In2AsN (space group P4/mmm) (at 6 GPa) was studied in HSE06, where its calculated band-gap energy equals 0.00 eV.
the Mg-Tl-Bi compound MgTlBi (space group No. 216) was studied in LDA (remark: without LO-TO splitting), where its highest optical phonon frequency at Γ equals 192 cm⁻¹.
Within HSE06, lithium thallium sulfide (LiTlS2) (space group No. 115) is found to have a calculated band-gap energy of 1.82 eV.
ZrRb2Cl2I4 (space group No. 12) (biaxial ε∥ = +0.5%, (001) plane) was studied in PBEsol, where its volume equals 37.0 A^3/atom.
the Au-Ag-Zn compound Au3AgZn4 (space group No. 166) (at 5 GPa) was studied in r²SCAN+SOC, where its density of states within about 0.2 eV of the Fermi energy equals 0.228 states/eV per atom.
L12 Pt3Sn (space group Pm-3m) was studied in rev-vdW-DF2, where its volume equals 16.8 A^3/atom. In the lab, it shows a volume of 16.00 Å³/atom (diffraction).
Within r2SCAN, AlB2N3 (space group No. 119) is found to have a volume of 7.3 A^3/atom.
Within rVV10, GeSn2S3Se3 (space group No. 146) (remark: without LO-TO splitting) is found to have a highest optical phonon frequency at Γ of 298 cm⁻¹.
titanium iridium bismuth antimonide (Ti2Ir2BiSb) (space group No. 115) was studied in PET-OMAD-S (machine-learned potential), where its elastic tensor component C44 equals 42.28 GPa, its polycrystalline Poisson's ratio ν (Hill average) equals 0.374, its vL (polycrystal) equals 4.341 km s⁻¹, its transverse elastic wave velocity in the polycrystal equals 1.946 km s⁻¹ and its elastic Debye temperature θD equals 242.5 K.
the Co-Ti-Ni compound Co4Ti3Ni (space group No. 229) was studied in optB88-vdW (remark: doubtful: it includes the strain energy of another functional's geometry), where its formation energy equals -0.36 eV atom⁻¹.
Within LDA, platinum titanium niobium sulfide (PtTiNb2S8) (space group No. 156) (biaxial ε∥ = +1.2%, (0001) plane) is found to have a density of states within about 0.4 eV of the Fermi energy of 0.412 states/eV per atom, an energy relative to the unstrained structure of 3.308 meV/atom and a mean in-plane stress σ∥ (positive = tensile) of 2.367 GPa.
Within rVV10, MoTaS3Te (space group No. 156) (+2% biaxial strain in (0001), no Poisson relaxation) (remark: doubtful: two programs disagree under rVV10) is found to have a density of states within about 0.2 eV of the Fermi energy of 0.488 states/eV per atom.
Within r²SCAN+SOC, cesium zinc gallium fluoride (CsZnGaF6) (space group No. 149) is found to have a calculated band-gap energy of 5.77 eV.
BiTl2YSeS3 (space group No. 6) was studied in SevenNet-0 (machine-learned potential), where its bulk elastic modulus equals 38 GPa.
Within mTASK, barium triselenide (space group No. 113) is found to have a calculated Eg (direct) of 2.049 eV. Experiment gives it a smallest direct gap of 1.7 eV (powder, optical absorption edge).
the Cd-Al compound Cd2Al (space group No. 65) was studied in vdW-DF-cx, where its volume equals 20.0 A^3/atom.